## NaLaSn2O6 (R3, rhombohedral)
SevenNet-l3i5 (machine-learned potential) results
remark: without LO-TO splitting
highest phonon wavenumber at q = 0 (without LO–TO splitting): 693 cm^-1

## ordered ZnS0.2Te0.8 (R3m, rhombohedral), +3.38% [11-20]/[0001] shear strain
PET-MAD-S 1.6 (machine-learned potential) results
remark: without LO-TO splitting
highest phonon wavenumber at q = 0 (without LO–TO splitting): 304 cm^-1

## W2VSi2 (P4/mbm, tetragonal)
DFT-PBEsol results
remark: without LO-TO splitting
highest phonon wavenumber at q = 0 (without LO–TO splitting): 508 cm^-1

## SrCa2F6 (P-31m, trigonal)
DFT (LDA) results
remark: without LO-TO splitting
highest phonon wavenumber at q = 0 (without LO–TO splitting): 411 cm^-1

## CdZn3Se4 (P-4m2), +0.75% biaxial strain in the (110) plane
DFT-PBEsol results
remark: without LO-TO splitting
highest phonon wavenumber at q = 0 (without LO–TO splitting): 228 cm^-1

## wurtzite BP (P63mc), +1% uniaxial strain along [11-20]
DFT-PBEsol results
remark: without LO-TO splitting
highest phonon wavenumber at q = 0 (without LO–TO splitting): 803 cm^-1
observed: unstrained BP (zinc blende, F-43m): highest zone-centre phonon 794 cm⁻¹ (300 K, Raman scattering)

## TiSi2C3 (P63mc, hexagonal), uniaxial strain ε = +1% along [0001]
DFT-PBEsol results
remark: without LO-TO splitting
highest phonon wavenumber at q = 0 (without LO–TO splitting): 840 cm^-1

## Sc3Ir2Sn3 (P-62m, hexagonal)
DFT-PBEsol results
remark: without LO-TO splitting
highest phonon wavenumber at q = 0 (without LO–TO splitting): 255 cm^-1

## ScPd2Au (P4/mmm)
DFT-r2SCAN results
remark: without LO-TO splitting
highest phonon wavenumber at q = 0 (without LO–TO splitting): 205 cm^-1

## PtPd2Ga (P4/mmm, tetragonal)
DFT-HSE06 results
remark: without LO-TO splitting
highest phonon wavenumber at q = 0 (without LO–TO splitting): 220 cm^-1

## RbGeAs (P3m1)
PBEsol+D3 results
remark: without LO-TO splitting
highest phonon wavenumber at q = 0 (without LO–TO splitting): 257 cm^-1

## ordered Sn0.125Ge0.125Si0.75 (P-42m, tetragonal), +2.4% (001) biaxial strain
DFT-PBEsol results
remark: without LO-TO splitting
highest phonon wavenumber at q = 0 (without LO–TO splitting): 451 cm^-1

## MgSnZn2Te4 (I-4), on the lattice of CdSnZn2Te4
DFT-PBEsol results
remark: without LO-TO splitting
highest phonon wavenumber at q = 0 (without LO–TO splitting): 228 cm^-1

## NaLi2YP2 (P-3m1, trigonal)
DFT-PBEsol results
remark: without LO-TO splitting
highest phonon wavenumber at q = 0 (without LO–TO splitting): 446 cm^-1

## MgC2 (P42/mnm, tetragonal)
rev-vdW-DF2 results
remark: without LO-TO splitting
highest phonon wavenumber at q = 0 (without LO–TO splitting): 1924 cm^-1

## Ga4As3Sb (P3m1)
PET-OMat-S (machine-learned potential) results
remark: without LO-TO splitting
highest phonon wavenumber at q = 0 (without LO–TO splitting): 244 cm^-1